FeGaHfIr (space group #216) by PET-OMat-S (machine-learned potential) → VRH shear modulus G 87.69 GPa, aggregate Young's modulus Y (VRH) 228.1 GPa, elastic constant C11 300.0 GPa, elastic constant C12 135.7 GPa, elastic constant C44 91.59 GPa, Poisson's ratio (Voigt–Reuss–Hill average) 0.300
A-type O3Y2 (space group #164) by SevenNet-0 (machine-learned potential) → VRH shear modulus G 37.34 GPa, aggregate Young's modulus Y (VRH) 102.9 GPa, elastic constant C11 230.8 GPa, elastic constant C12 137.0 GPa, elastic constant C13 97.38 GPa, elastic constant C33 174.3 GPa; vs lab value: O3Y2 (Ia-3): shear modulus 66.3 GPa (single crystal, 295 K, Brillouin spectroscopy), Young's modulus 173 GPa (polycrystal, 293 K)
GeSiWZr2 (space group #10), superlattice period 4 + 4 by PET-MAD-S 1.6 (machine-learned potential) → VRH shear modulus G 106.1 GPa, aggregate Young's modulus Y (VRH) 258.0 GPa, Poisson's ratio (Voigt–Reuss–Hill average) 0.216, isotropic aggregate VP 5.721 km/s, speed of sound (shear waves, polycrystal) 3.443 km/s, Debye temperature ΘD from the average sound velocity 438.1 K
MgO2Zn (space group #156), superlattice period 2 + 2 by r²SCAN → VRH shear modulus G 46.44 GPa, aggregate Young's modulus Y (VRH) 125.2 GPa, Poisson's ratio (Voigt–Reuss–Hill average) 0.347, isotropic aggregate VP 6.815 km/s, speed of sound (shear waves, polycrystal) 3.295 km/s, Debye temperature ΘD from the average sound velocity 484.2 K
CeCuSi (space group #194) by MACE-MPA-0 (machine-learned potential) → VRH shear modulus G 39.37 GPa, aggregate Young's modulus Y (VRH) 100.3 GPa, elastic constant C11 142.3 GPa, elastic constant C12 42.47 GPa, elastic constant C13 56.34 GPa, elastic constant C33 85.02 GPa
Cd2HgSe2Te (space group Imm2) by PET-MAD-S 1.6 (machine-learned potential) → VRH shear modulus G 14.82 GPa, aggregate Young's modulus Y (VRH) 39.96 GPa, Poisson's ratio (Voigt–Reuss–Hill average) 0.348, isotropic aggregate VP 3.173 km/s, speed of sound (shear waves, polycrystal) 1.531 km/s, Debye temperature ΘD from the average sound velocity 162.9 K
CsGaKPb2Tl (space group #25), superlattice period 1 + 1 by PET-OMat-S (machine-learned potential) → VRH shear modulus G 6.69 GPa, aggregate Young's modulus Y (VRH) 17.41 GPa, highest zone-center phonon frequency of the computed cell 106.9 1/cm, Poisson's ratio (Voigt–Reuss–Hill average) 0.301, isotropic aggregate VP 1.962 km/s, speed of sound (shear waves, polycrystal) 1.047 km/s
PbSnW6 (space group #210), superlattice period 2 + 2 by PET-OMAD-S (machine-learned potential) → VRH shear modulus G 97.75 GPa, aggregate Young's modulus Y (VRH) 258.4 GPa, Poisson's ratio (Voigt–Reuss–Hill average) 0.322, isotropic aggregate VP 4.588 km/s, speed of sound (shear waves, polycrystal) 2.353 km/s, Debye temperature ΘD from the average sound velocity 306.4 K
Cs2NiRhS4 (space group #13), superlattice period 2 + 2 by PET-OMat-S (machine-learned potential) → VRH shear modulus G 23.86 GPa, aggregate Young's modulus Y (VRH) 62.67 GPa, Poisson's ratio (Voigt–Reuss–Hill average) 0.314, isotropic aggregate VP 4.139 km/s, speed of sound (shear waves, polycrystal) 2.157 km/s, Debye temperature ΘD from the average sound velocity 254.6 K
C3NbTaTi2 (space group #8), superlattice period 1 + 1 by PET-OMAD-S (machine-learned potential) → VRH shear modulus G 133.6 GPa, aggregate Young's modulus Y (VRH) 332.7 GPa, highest zone-center phonon frequency of the computed cell 693.6 1/cm, Poisson's ratio (Voigt–Reuss–Hill average) 0.245, isotropic aggregate VP 6.954 km/s, speed of sound (shear waves, polycrystal) 4.042 km/s
BiGeHgSb (space group #24), superlattice period 1 + 1 by SevenNet-l3i5 (machine-learned potential) → VRH shear modulus G 6.97 GPa, aggregate Young's modulus Y (VRH) 19.72 GPa, highest zone-center phonon frequency of the computed cell 164.6 1/cm, Poisson's ratio (Voigt–Reuss–Hill average) 0.414, isotropic aggregate VP 2.570 km/s, speed of sound (shear waves, polycrystal) 0.982 km/s
EuLiTeH (space group P4/nmm) by SevenNet-0 (machine-learned potential) → VRH shear modulus G 17.08 GPa, aggregate Young's modulus Y (VRH) 44.36 GPa, elastic constant C11 70.93 GPa, elastic constant C12 18.73 GPa, elastic constant C13 30.10 GPa, elastic constant C33 39.60 GPa
As2GaIn (space group #156), superlattice period 1 + 1 by DFT-LDA → VRH shear modulus G 33.27 GPa, aggregate Young's modulus Y (VRH) 85.51 GPa, Poisson's ratio (Voigt–Reuss–Hill average) 0.285, Vickers hardness (empirical model) 5.024 GPa, isotropic aggregate VP 4.442 km/s, speed of sound (shear waves, polycrystal) 2.436 km/s
BiMg2SbSr2 (space group #129), superlattice period 2 + 2 by PET-OMat-S (machine-learned potential) → VRH shear modulus G 21.48 GPa, aggregate Young's modulus Y (VRH) 53.74 GPa, Poisson's ratio (Voigt–Reuss–Hill average) 0.251, isotropic aggregate VP 3.603 km/s, speed of sound (shear waves, polycrystal) 2.078 km/s, Debye temperature ΘD from the average sound velocity 219.0 K
Pb3SnTe4 (space group #12) by SevenNet-0 (machine-learned potential) → VRH shear modulus G 21.78 GPa, aggregate Young's modulus Y (VRH) 55.13 GPa, highest zone-center phonon frequency of the computed cell 111.0 1/cm, Poisson's ratio (Voigt–Reuss–Hill average) 0.266, isotropic aggregate VP 3.024 km/s, speed of sound (shear waves, polycrystal) 1.708 km/s
N2ScY (space group #123), superlattice period 3 + 3 by GGA-PBEsol → VRH shear modulus G 139.2 GPa, aggregate Young's modulus Y (VRH) 333.4 GPa, Poisson's ratio (Voigt–Reuss–Hill average) 0.198, isotropic aggregate VP 8.403 km/s, speed of sound (shear waves, polycrystal) 5.158 km/s, Debye temperature ΘD from the average sound velocity 723.7 K
wurtzite CdS (space group P63mc) by r²SCAN → VRH shear modulus G 16.79 GPa, aggregate Young's modulus Y (VRH) 46.13 GPa, elastic constant C11 84.62 GPa, elastic constant C12 52.50 GPa, elastic constant C13 45.07 GPa, elastic constant C33 93.47 GPa; vs lab value: shear modulus 15 GPa, Young's modulus 45 GPa, C11 84.31 GPa (B4 (α-ZnS type), 300 K), C12 52.12 GPa (hexagonal, single crystal), C13 51 GPa, C33 94.8 GPa (single crystal, 298 K)
Ir3Nb2Ru3 (space group #187), superlattice period 1 + 1 by MACE-MPA-0 (machine-learned potential) → VRH shear modulus G 145.8 GPa, aggregate Young's modulus Y (VRH) 380.4 GPa, highest zone-center phonon frequency of the computed cell 204.1 1/cm, Poisson's ratio (Voigt–Reuss–Hill average) 0.304, isotropic aggregate VP 5.936 km/s, speed of sound (shear waves, polycrystal) 3.147 km/s
CoSiV (space group #194) by PET-OMat-S (machine-learned potential) → VRH shear modulus G 61.75 GPa, aggregate Young's modulus Y (VRH) 167.9 GPa, elastic constant C11 332.4 GPa, elastic constant C12 181.2 GPa, elastic constant C13 129.1 GPa, elastic constant C33 274.2 GPa
LiPSr (space group #187) by HSE → VRH shear modulus G 32.23 GPa, aggregate Young's modulus Y (VRH) 78.26 GPa, elastic constant C11 106.2 GPa, elastic constant C12 26.90 GPa, elastic constant C13 10.18 GPa, elastic constant C33 104.6 GPa
GeNdPt2Si (space group #107), superlattice period 1 + 1 by MACE-MPA-0 (machine-learned potential) → VRH shear modulus G 33.58 GPa, aggregate Young's modulus Y (VRH) 91.59 GPa, highest zone-center phonon frequency of the computed cell 311.0 1/cm, Poisson's ratio (Voigt–Reuss–Hill average) 0.364, isotropic aggregate VP 3.709 km/s, speed of sound (shear waves, polycrystal) 1.717 km/s
MgMnW2O8 (space group P2), 1 + 1 superlattice by PET-OMat-S (machine-learned potential) (remark: not the ground state) → VRH shear modulus G 62.79 GPa, aggregate Young's modulus Y (VRH) 162.0 GPa, highest zone-center phonon frequency of the computed cell 843.4 1/cm, Poisson's ratio (Voigt–Reuss–Hill average) 0.290, isotropic aggregate VP 5.618 km/s, speed of sound (shear waves, polycrystal) 3.054 km/s
C2MoTaV2 (space group #6) by PET-OMat-S (machine-learned potential) → VRH shear modulus G 116.5 GPa, aggregate Young's modulus Y (VRH) 302.5 GPa, highest zone-center phonon frequency of the computed cell 707.4 1/cm, Poisson's ratio (Voigt–Reuss–Hill average) 0.298, isotropic aggregate VP 6.634 km/s, speed of sound (shear waves, polycrystal) 3.560 km/s
Co8Cu2TaW (space group #115), superlattice period 1 + 1 by PET-OMat-S (machine-learned potential) → VRH shear modulus G 79.21 GPa, aggregate Young's modulus Y (VRH) 208.8 GPa, Poisson's ratio (Voigt–Reuss–Hill average) 0.318, isotropic aggregate VP 5.117 km/s, speed of sound (shear waves, polycrystal) 2.643 km/s, Debye temperature ΘD from the average sound velocity 387.4 K